Compound, Symmetry, System, Functional, Remark, Result, measured
GaInPSb, "Pmn2₁, orthorhombic", -, DFT-HSE06, doubtful: it includes the strain energy of another functional's geometry, formation energy -0.25 eV per atom, -
Al₃GaPt₄, "P4/mmm, tetragonal", -, DFT-HSE06, -, density of states within about 0.2 eV of the Fermi level 0.275 states/eV per atom, -
scandium tantalate, "P2₁/c, monoclinic", -, DFT-PBEsol, -, volume 11.8 Å³ per atom, -
L12 Pt₃Ti, -, -, RPA@r2SCAN, -, formation energy -0.88 eV per atom, -
CaCdCu4O6, Pmm2, -, DFT-PBEsol, -, volume 11.9 Å³ per atom, -
Ti₂SiMoC₄, "P3m1, trigonal", -, DFT-PBEsol, without LO-TO splitting, highest zone-center phonon frequency 756 cm⁻¹, -
Hg₂CuBSe₂S₂, "Pmn2₁, orthorhombic", -, DFT-HSE06, -, mean electron effective mass 0.13 electron masses, -
ZnHg3S4, Amm2, -, DFT-PBEsol, -, volume 23.8 Å³ per atom, -
Zn₃Mg₂STe₄, "R3m, rhombohedral", "(11-20) biaxial strain, ε = +1%", DFT-PBEsol, without LO-TO splitting, highest zone-center phonon frequency 348 cm⁻¹, -
AlB3P4, Cm, "+1.6% biaxial strain in the (010) plane, other dimensions held", DFT-r2SCAN, -, mean distance to the nearest neighbour 2.036 Å; shortest distance from P to its first shell of neighbours 1.961 Å; longest distance from P to its first shell of neighbours 2.329 Å, -
MgAl2TiO6, R3, -3.6% uniaxial strain along [0001], rigid-ion Morse (force field), -, "energy relative to the unstrained cell 12.81 meV/atom; uniaxial stress, positive in tension -12.07 GPa", -
In₄YN₅, "I-4m2, tetragonal", -, r2SCAN+D3(BJ)-ATM, -, formation energy -0.42 eV per atom, -
Bi₂Ca₂RbCs, "P4mm, tetragonal", -, r2SCAN+SOC, -, hole mass (harmonic mean over directions) 1.040 m_e, -
Ga3AlN4, I-42m, -4.5% uniaxial strain along [001], DFT-r2SCAN, without LO-TO splitting, highest zone-center phonon frequency 726 cm⁻¹, -
CdZnMg₂Te₄, "I-4, tetragonal", -, PBEsol+D3(BJ), doubtful: it includes the strain energy of another functional's geometry, formation energy -0.50 eV per atom, -
CuHfGe, "P6₃/mmc, hexagonal", -, DFT-r2SCAN, -, volume 15.9 Å³ per atom, -
Pt₃Na₂Se₄, "Fmmm, orthorhombic", -, DFT-r2SCAN, -, computed smallest direct gap 0.304 eV, -
Hg₈SeTe₇, "P-42m, tetragonal", -, DFT-PBEsol, -, bulk modulus 43 GPa, -
CuSn, "P6/mmm, hexagonal", -, DFT-PBEsol, -, formation energy 0.04 eV per atom, -
Ta₂BaK₂O₇, "I4/mmm, tetragonal", P = 16 GPa, DFT-r2SCAN, -, lowest optical phonon at the zone centre (negative if imaginary) 74.59 cm⁻¹, -
Al₃YN₄, "R3m, rhombohedral", -, r2SCAN+D3(BJ), without LO-TO splitting, highest zone-center phonon frequency 844 cm⁻¹, -
magnesium germanium nitride, "R3m, rhombohedral", under uniaxial strain of +0.5% in the [0001] direction, rev-vdW-DF2, doubtful: the gap is so narrow that the bands may be crossed or inverted, computed smallest direct gap 0.128 eV, "MgGeN2 (Pna21): band gap = 4.28 eV (film, optical transmittance)"
MgHg4Se4Te, I-4m2, -, DFT-r2SCAN, -, density 7.035 g/cm³; mean distance to the nearest neighbour 2.670 Å; lattice constant a 4.415 Å; lattice constant c 30.76 Å; mean distance from the Mg site to its 4 nearest neighbours 2.589 Å, -
Ir₃RuO₈, "R-3, rhombohedral", -, DFT-PBEsol, -, density of states within about 0.4 eV of the Fermi level 0.602 states/eV per atom; shear modulus (Hill average) 156.3 GPa; Young's modulus (Hill average) 404.0 GPa; elastic constant C11 541.0 GPa; elastic constant C12 223.6 GPa; elastic constant C13 206.1 GPa, -
Li₂KSb, "Fm-3m, cubic", -, DFT-PBEsol, -, static dielectric constant 16.8, -
K2RbBiF6, R3, "+3% biaxial strain in the (11-20) plane, other dimensions held", PBEsol+D3, -, computed band gap 4.80 eV, -
Ag₃SO₄F, "P-43m, cubic", under uniaxial strain of -3% in the [110] direction, SevenNet-l3i5 (machine-learned potential), -, "energy relative to the unstrained cell 0.733 meV/atom; uniaxial stress, positive in tension -0.572 GPa", -
PdAgNi₂Ti₈, "I4/mmm, tetragonal", -, EAM (force field), -, bulk modulus 111 GPa, -
Ru₃WO₈, "Immm, orthorhombic", -, vdW-DF, -, density of states within about 0.4 eV of the Fermi level 0.486 states/eV per atom, -
Al₃CoIr₂, "P-3m1, trigonal", -, DFT-PBEsol, -, lowest optical phonon at the zone centre (negative if imaginary) 144.2 cm⁻¹; resistivity from phonons at 300 K (in the basal plane) 4.659 μΩ cm; resistivity from phonons at 300 K (along c) 4.600 μΩ cm; electron-phonon coupling constant λ 0.097; electrons' mean free path at 300 K 68.86 nm, -
IrZn₃, "I4/mmm, tetragonal", -, DFT (LDA), -, volume 13.1 Å³ per atom, -
LiKCsSb, "R3m, rhombohedral", -, PET-OMat-S (machine-learned potential), -, elastic constant C44 2.50 GPa; Poisson's ratio (Hill average) 0.267; longitudinal speed of sound in a polycrystal 1.955 km/s; transverse speed of sound in a polycrystal 1.102 km/s; elastic Debye temperature 104.0 K, -